Computed values

## CdHg2Zn3O6 (cadmium mercury zinc oxide) (Cm), (100)-plane biaxial strain: +3%
PBEsol results
calculated energy band gap: 0.00 eV

## intermetallic TiNbCo4 (F-43m), (110)-plane biaxial strain: +1.5%
PBEsol results
calculated energy band gap: 0.00 eV

## Sn3SSe5 (P3m1), -4.5% uniaxial deformation along [0001]
PBE results
calculated energy band gap: 0.19 eV
observed: unstrained Sn3SSe5 (alloy, P-3m1): optical gap 1.41 eV (300 K, piezoreflectance)

## Ti2ZrMoC4 (C2/m)
rSCAN results
calculated energy band gap: 0.00 eV

## CaAl2Si2-type BaCd2As2 (P-3m1)
HSE06 results
calculated energy band gap: 0.80 eV
observed: band gap 0.73 eV (powder, photoluminescence)

## BaCd2P2 (barium cadmium phosphide) (P-3m1), (11-20)-plane biaxial strain: -0.5%
PBE0 results
calculated energy band gap: 1.93 eV
observed: unstrained BaCd2P2 (P-3m1): band gap 1.46 eV (powder, photoluminescence)

## titanium dioxide (TiO2) (P4_2/nmc), at 10 GPa
GFN1-xTB (tight binding) results
calculated energy band gap: 1.94 eV
observed: TiO2 (phase not stated) at ambient pressure: band gap 3.0 eV (298 K)

## ZnSn3O4 (zinc tin oxide) (P4mm)
LDA results
calculated energy band gap: 1.18 eV

## BaCdAsF (P4/nmm), +3% uniaxial deformation along [001]
GW (G0W0 from PBE) results
calculated energy band gap: 1.70 eV

## Mg4AlNbO8 (magnesium aluminum niobium oxide) (I-4), [001], [100] shear strain component = +3.38%
HSE06@PBE results
calculated energy band gap: 5.15 eV

## SnP5 (tin phosphide), sheet
r2SCAN results
calculated energy band gap: 0.00 eV

## NbSeI2, sheet
HSE06 results
calculated energy band gap: 1.39 eV

## ordered Cd0.5Zn0.5S (R3m), [11-20], [1-100] shear strain component = +1.12%
HSE06@PBE results
calculated energy band gap: 2.19 eV

## NbMoSi4 (niobium molybdenum silicide) (Cmme)
LAK results
calculated energy band gap: 0.00 eV

## ordered In0.125Al0.875N (P4/mmm)
MS2 results
calculated energy band gap: 2.74 eV

## CuMnO2 (copper manganese oxide) (P-1)
HSE06 results
calculated energy band gap: 2.06 eV